r2SCAN0 gives perovskite RbMnF3 a calculated bandgap energy of 6.79 eV.

PBE gives Fe3Ag3Sb2 in P4mm a density of states within about 0.2 eV of the Fermi energy of 0.494 states/eV per atom, a spin polarization near the Fermi level of -13.49 % and a maximum atom-resolved spin moment of 2.516 Bohr magnetons.

PBEsol gives CoFe in Cmmm, #65 a V/N of 10.9 Å³/atom. Measurements on CoFe (Pm-3m) find a volume of 11.66 Å³/atom (diffraction).

LDA predicts that CsCl-type CoAl has a VRH Poisson's ratio of 0.252, a longitudinal acoustic velocity (polycrystalline average) of 7.562 km s⁻¹, an aggregate shear-wave velocity VS of 4.355 km s⁻¹ and a θD from elastic constants of 648.2 K. As measured, it has a Debye temperature of 630 K (calorimetric, adiabatic low-temperature calorimetry).

r2SCAN gives Ca2LaCP in P4mm, #99 (P = 4 GPa) (remark: doubtful: the cell's symmetry or starting geometry may have kept it from a lower structure) a V/N of 22.7 Å³/atom.

MS2 gives ordered BaZr0.5Hf0.5O3 in Fm-3m, #225 a V/N of 14.6 Å³/atom.

HSE06@PBE predicts that SrI2 in Pnma (+1.5% uniaxial strain along [100], other dimensions held) has a calculated bandgap energy of 4.68 eV.

LDA predicts that RbYCdN2 in P-4m2, #115 has a V/N of 22.1 Å³/atom.

PBE0@PBE gives CdSnO2 in P4mm, #99 a calculated Eg (direct) of 2.437 eV.

PBE predicts that PbGe in P63mc, #186 has a second-order elastic constant C33 of 71.88 GPa, a second-order elastic constant C44 of 16.12 GPa, a VRH Poisson's ratio of 0.282, a longitudinal acoustic velocity (polycrystalline average) of 2.995 km s⁻¹, an aggregate shear-wave velocity VS of 1.651 km s⁻¹ and a θD from elastic constants of 170.0 K.

MACE-MPA-0 (machine-learned potential) predicts that Co2NCl in P3m1, #156 (remark: doubtful: it relaxed to a cell whose proportions differ from the given one's by over 8%) has an enthalpy of formation of -0.03 eV per atom.

PBEsol+D3 predicts that an isolated sheet of GaS has a calculated bandgap energy of 2.56 eV.